Simulation summary

Task: estimate the r²SCAN result for N substituting for C in MgScZr2C in P4/mmm (1 in 6).
Answer: unit cell dimension a 4.593 Å, lattice parameter c 4.557 Å, average nearest-neighbor distance at the 6-coordinate dopant site 2.278 Å and ΔV_atom/V_atom -0.976 %

Q: What does PBEsol give for Re replacing Y (Re_Y) in AlB2-type yttrium diboride (1 in 18)?
A: The unit cell dimension a is 3.249 Å, the lattice parameter c is 3.784 Å, the average nearest-neighbor distance at the 12-coordinate dopant site is 2.591 Å and the ΔV_atom/V_atom is -2.518 %.

Task: estimate the HSE06 result for SrSn2Te3 in Immm.
Answer: unit cell dimension a 4.589 Å, unit-cell edge length b 6.469 Å, lattice parameter c 13.83 Å, mass density 5.725 g/cm³, mean nearest-neighbor separation 3.207 Å and shortest interatomic distance 3.194 Å

Task: estimate the HSE06 result for Hf2PtPdGe2 in Cm.
Answer: unit cell dimension a 7.470 Å, unit-cell edge length b 4.314 Å, lattice parameter c 7.468 Å, mass density 11.76 g/cm³, mean nearest-neighbor separation 2.633 Å and mean Pd–neighbor distance (8 nearest neighbors) 2.636 Å

Task: estimate the r²SCAN result for As replacing Te (As_Te) (site 2 of 4) in Hg2ZnSTe2 in Cm (12.5% As).
Answer: unit cell dimension a 14.53 Å, unit-cell edge length b 4.312 Å, lattice parameter c 12.39 Å, average nearest-neighbor distance at the 4-coordinate dopant site 2.531 Å and ΔV_atom/V_atom -2.538 %

Q: What does r²SCAN give for TiV6Mn2 in C2/m?
A: The unit cell dimension a is 9.481 Å, the unit-cell edge length b is 2.915 Å, the lattice parameter c is 8.948 Å, the mass density is 6.658 g/cm³, the mean nearest-neighbor separation is 2.477 Å and the cell angle beta (conventional cell) is 110.8 °.

Q: What does r²SCAN give for In replacing Mg (In_Mg) in MgCuP in P63/mmc (1 in 24)?
A: The unit cell dimension a is 3.896 Å, the lattice parameter c is 7.156 Å, the average nearest-neighbor distance at the 12-coordinate dopant site is 2.986 Å and the ΔV_atom/V_atom is 1.296 %.

Q: What does r²SCAN give for As replacing S (As_S) in AgHgSBr in Pmma (1 in 8)?
A: The unit cell dimension a is 9.839 Å, the unit-cell edge length b is 4.558 Å, the lattice parameter c is 9.820 Å, the average nearest-neighbor distance at the 4-coordinate dopant site is 2.538 Å and the ΔV_atom/V_atom is 1.270 %.

Task: estimate the r²SCAN result for Te replacing P (Te_P) in CaZn2P2 in P-3m1 (1 in 12).
Answer: unit cell dimension a 4.086 Å, lattice parameter c 6.815 Å, average nearest-neighbor distance at the 4-coordinate dopant site 2.786 Å and ΔV_atom/V_atom 3.498 %

Q: What does r²SCAN give for Ni replacing Rh (Ni_Rh) in CaAgRhH6 in F-43m (1 in 4)?
A: The unit cell dimension a is 6.960 Å, the average nearest-neighbor distance at the 6-coordinate dopant site is 1.542 Å and the ΔV_atom/V_atom is -2.203 %.

Q: What does r²SCAN give for Co replacing Cu (Co_Cu) in 2H delafossite copper(I) aluminate (1 in 8)?
A: The unit cell dimension a is 2.845 Å, the lattice parameter c is 11.32 Å, the average nearest-neighbor distance at the 2-coordinate dopant site is 1.854 Å and the ΔV_atom/V_atom is 0.203 %.

Q: What does r2SCAN+D3(BJ) give for magnesium telluride (MgTe) in R-3m?
A: The unit cell dimension a is 4.622 Å and the lattice parameter c is 21.32 Å.

Task: estimate the r²SCAN result for CaSb in P-62m.
Answer: unit cell dimension a 8.402 Å and lattice parameter c 6.412 Å

Q: What does r²SCAN give for Ga replacing In (Ga_In) (site 1 of 2) in ordered In0.75Al0.25As in P-4m2 (1 in 12)?
A: The unit cell dimension a is 4.221 Å, the lattice parameter c is 11.93 Å, the average nearest-neighbor distance at the 4-coordinate dopant site is 2.480 Å and the ΔV_atom/V_atom is -1.390 %.

Task: estimate the r²SCAN result for Co replacing vanadium (Co_V) in VNbO4 in Pmma (1 in 4).
Answer: unit cell dimension a 3.911 Å, unit-cell edge length b 6.172 Å, lattice parameter c 8.838 Å, average nearest-neighbor distance at the 5-coordinate dopant site 1.977 Å and ΔV_atom/V_atom -0.620 %

Q: What does r²SCAN give for Mg14SiSb in P-6m2?
A: The unit cell dimension a is 6.245 Å and the lattice parameter c is 10.27 Å.

Q: What does PBEsol give for Zr replacing Mo (Zr_Mo) (site 1 of 2) in molybdenum mononitride (MoN) in P31c (1 in 16)?
A: The unit cell dimension a is 5.705 Å, the lattice parameter c is 5.643 Å, the average nearest-neighbor distance at the 6-coordinate dopant site is 2.222 Å and the ΔV_atom/V_atom is 1.128 %.

Task: estimate the HSE06 result for RbGeF2Cl in P21/m.
Answer: unit cell dimension a 5.688 Å, unit-cell edge length b 6.248 Å, lattice parameter c 7.561 Å, mass density 2.995 g/cm³, mean nearest-neighbor separation 2.158 Å and cell angle beta (conventional cell) 107.2 °

Q: What does r²SCAN give for Y3Pt2Ni in P21/m?
A: The unit cell dimension a is 5.547 Å, the unit-cell edge length b is 4.350 Å and the lattice parameter c is 10.79 Å.

Q: What does r²SCAN give for SrNi2Zn3 in P6/mmm?
A: The unit cell dimension a is 5.416 Å and the lattice parameter c is 3.866 Å.

Task: estimate the r²SCAN result for Sb replacing Si (Sb_Si) (next to 3 Ru, 4 Sc and 2 Ti) in Sc2TiRu3Si3 in Cm (1 in 9).
Answer: unit cell dimension a 6.813 Å, unit-cell edge length b 11.70 Å, lattice parameter c 3.454 Å, average nearest-neighbor distance at the 9-coordinate dopant site 2.752 Å and ΔV_atom/V_atom 2.687 %

Task: estimate the r²SCAN result for Na replacing W (Na_W) in hexagonal tungsten silicide in P6222 (1 in 9).
Answer: unit cell dimension a 4.643 Å, lattice parameter c 6.563 Å, average nearest-neighbor distance at the 10-coordinate dopant site 2.664 Å and ΔV_atom/V_atom 1.979 %

Task: estimate the r2SCAN+D3(BJ) result for Hg3ZrSe2Cl6 in P21/c.
Answer: unit cell dimension a 6.566 Å, unit-cell edge length b 7.542 Å, lattice parameter c 13.18 Å and cell angle beta (conventional cell) 92.14 °
In the lab, it shows a = 6.633, c = 13.113 Å (diffraction, on the paper's own axes).

Q: What does PBEsol give for Fe4Pt3Ni2 in C2/m?
A: The unit cell dimension a is 8.313 Å, the unit-cell edge length b is 3.667 Å, the lattice parameter c is 7.823 Å, the mass density is 13.63 g/cm³, the mean nearest-neighbor separation is 2.553 Å and the cell angle beta (conventional cell) is 108.9 °.